Within DFT (PBE), NaBaAu [P6̄2m, #189] is found to have a volume of 33 Å³ per atom.

half-Heusler CrNiSb was studied in DFT (PBE), where its volume equals 17 Å³ per atom.

Within r2SCAN meta-GGA, Ta₅VIrAu [Pmm2, #25] is found to have a volume of 17 Å³ per atom.

CsHAs₂O₆ [I4̄, #82] was studied in r2SCAN meta-GGA, where its volume equals 22 Å³ per atom.

CsRb₄Cl₅ [Pmmn, #59] was studied in r2SCAN+rVV10, where its volume equals 37 Å³ per atom.

Cs₂TlInF₆ [Fm3̄m, #225] was studied in PBE0, where its volume equals 22 Å³ per atom.

P₂NBr₇ [C2/m, #12] was studied in r2SCAN+rVV10, where its volume equals 32 Å³ per atom.

W₂Pt₆In₂P [P4/mmm, #123] (spin polarization neglected) was studied in r2SCAN meta-GGA, where its volume equals 16 Å³ per atom.

CsKH2 [I41/amd] was studied in r2SCAN+rVV10, where its volume equals 27 Å³ per atom.

Within r2SCAN meta-GGA, NaCu2O2 [Pnma] is found to have a volume of 12 Å³ per atom.

cadmium pyroborate [P1̄, #2] was studied in r2SCAN meta-GGA, where its volume equals 12 Å³ per atom. As measured, it has a volume of 11.68 Å³/atom (293 K, diffraction).

Ir₂Al₂Si [P3̄m1, #164] was studied in r2SCAN meta-GGA, where its volume equals 15 Å³ per atom.

YPd₂Ge [Pnma, #62] was studied in DFT (PBE), where its volume equals 19 Å³ per atom.

Within r2SCAN meta-GGA, Li₄SrEuPb₂ [R3̄m, #166] is found to have a volume of 23 Å³ per atom.

anhydrite-type sodium perchlorate was studied in HSE06 hybrid DFT, where its volume equals 14 Å³ per atom. Experimentally, NaClO4 (Cmcm) has a volume of 13.58 Å³/atom (diffraction).

FeSnF₆ [P1̄, #2] was studied in r2SCAN+U, where its volume equals 14 Å³ per atom. As measured, FeSnF6 (R-3) has a volume of 14.09 Å³/atom (diffraction).